Computed values

formula & space group & case & measured & functional & remark & result \\
\hline
Al6C3N2 & R-3m, no. 166 & uniaxial [1-100] strain of +1% & unstrained Al6C3N2 (R-3m): volume 11.08 Å³/atom (diffraction) & MACE-MPA-0 (machine-learned potential) & - & volume per atom 11.6 A^3/atom \\
Y3Ru2In & P4/mmm & -1% uniaxial strain along [100] & - & PET-MAD-S 1.6 (machine-learned potential) & - & volume per atom 21.6 A^3/atom \\
TaPt3Se8 & C2/m, no. 12 & uniaxial [001] strain of -0.8% & - & rMS-RPBEl & - & calculated band gap 0.00 eV \\
alpha-SnSe & Pnma & +2.25% shear strain between [010] and [001] & unstrained SnSe (orthorhombic GeS type, Pnma): band gap 0.9 eV & r2SCANh & - & calculated band gap 1.26 eV \\
La2AsN & P4/mmm, no. 123 & - & - & r²SCAN & doubtful: the gap is so narrow that the bands may be crossed or inverted & calculated band gap 0.02 eV \\
NbCoGa & P-62m, no. 189 & - & - & SevenNet-0 (machine-learned potential) & doubtful: it relaxed to a cell whose proportions differ from the given one's by over 8%; without LO-TO splitting & top zone-centre optical mode 222 1/cm \\
MgZn6S7 & R3m, no. 160 & - & - & GGA-PBEsol & - & E_f -0.89 eV per atom \\
ScAg3As2O8 & C2/m, no. 12 & (100) in-plane biaxial strain of +2.4%, no out-of-plane cell relaxation & - & DD-PBE0 & - & calculated band gap 3.17 eV \\
GeSi4 & Imm2 & - & - & CHGNet 0.3.0 (machine-learned potential) & - & volume per atom 21.1 A^3/atom \\
Fe5Si & P-3m1, no. 164 & (0001) in-plane biaxial strain of +1%, no out-of-plane cell relaxation & - & LDA & - & calculated band gap 0.00 eV \\
TiPtNiGa & F-43m, no. 216 & - & - & HSE & - & calculated band gap 0.00 eV \\
Ni4Co4Si3Ge & Pm, no. 6 & - & - & PET-OMat-S (machine-learned potential) & - & B_0 200 GPa \\
half-Heusler TiNiGe & F-43m, no. 216 & uniaxial [111] strain of +2.4% & - & LDA & - & direction-averaged hole mass m_h (harmonic mean) 0.869 m₀; elastic strain energy 5.987 meV atom⁻¹; σ_uniaxial (tensile > 0) 6.041 GPa \\
MnCoNi6 & Pmm2 & - & - & GGA-PBEsol & - & volume per atom 10.6 A^3/atom \\
W2Cu5Pt7Ni2 & I-42m, no. 121 & - & - & WC & doubtful: it includes the strain energy of another functional's geometry & E_f -0.06 eV per atom \\
RePt6Zn & P4/mmm, no. 123 & - & - & SevenNet-0 (machine-learned potential) & - & volume per atom 15.3 A^3/atom \\